At the r2SCAN meta-GGA level, the (151) surface of MAB phase Mn2AlB2 [Cmmm] shows a work function φ of 4.54 eV.
According to r2SCAN meta-GGA, a (100) slab of Be1 Co1 [Pm-3m] has a Cl adsorption energy (r2SCAN) of -1.977 eV.
According to r2SCAN+U+rVV10, Ca2 Fe7 O11 [C2/m] has a shear elastic modulus of 77 GPa and a Young's modulus of elasticity of 202 GPa.
According to the study of doping limits (r2SCAN, against HSE06's band edges), cubic Mg2Ge has an n-type Fermi-level limit below EC of -0.57 eV and a p-type Fermi-level pinning energy above the valence-band maximum of -0.57 eV.
At the r2SCAN meta-GGA level, As1 In1 O3 [Pnma] shows an enthalpy of formation of -1.51 eV/atom.
According to r2SCAN+rVV10, Cd2 Hg1 [I4/mmm] has an enthalpy of formation of -0.01 eV/atom.
According to a hydrogen-like model (on r2SCAN's band mass), titanium on the indium site in Ga1 In1 N2 [Pmc2_1] (remark: a hydrogen-like estimate) has a HSE06 donor charge transition level below the conduction band minimum of 0.01 eV and a HSE06 ionization energy of the deepest defect level, measured from the nearer band edge of 0.01 eV.
At the r2SCANh level, C3 N6 Sc2 [R-3c] shows a calculated energy band gap of 4.49 eV.
At the r2SCAN meta-GGA level, Au8 Cu4 Sr1 [I4/mmm] shows a crystallographic density Dx of 14.40 g/cm³, a decomposition energy (negative if stable) of 5 meV/atom, a cohesive energy of the solid of 3.69 eV/atom and a DOS(EF) of 0.25 per eV per atom.
According to r2SCAN+rVV10, Cu2 Sn1 Te4 Tl2 [Ibam] has a crystallographic density Dx of 7.26 g/cm³, a decomposition energy (negative if stable) of 54 meV/atom, a cohesive energy of the solid of 3.13 eV/atom and a DOS(EF) of 0.23 per eV per atom.
According to r2SCAN meta-GGA, Mo has an enthalpy of formation of 0.00 eV/atom.
According to r2SCAN+rVV10, Rb2 Se5 Ti2 [C2/c] has a volume of 28.4 Å^3/atom.
At the r2SCANh level, BiZn8Ga15Ge8N32 [I-4] shows an enthalpy of formation of -0.43 eV/atom.
At the PET-MAD, by classical dynamics level, N2 Si1 Zr4 [Cmcm] (temperature: 1600) shows a mean CLTE, 300 K to 1600 K (MD, universal potential) of 10.2 ×10⁻⁶ K⁻¹.
At the r2SCAN meta-GGA level, La1 O3 Rh1 [Pnma] shows a volume of 12.5 Å^3/atom. Experiment gives La1 O3 Rh1 (Pnma) a volume of 12.43 Å³/atom (294 K, diffraction).
At the r2SCAN meta-GGA level, Ni2 Si2 Zn1 [P-3m1] shows a volume of 12.5 Å^3/atom.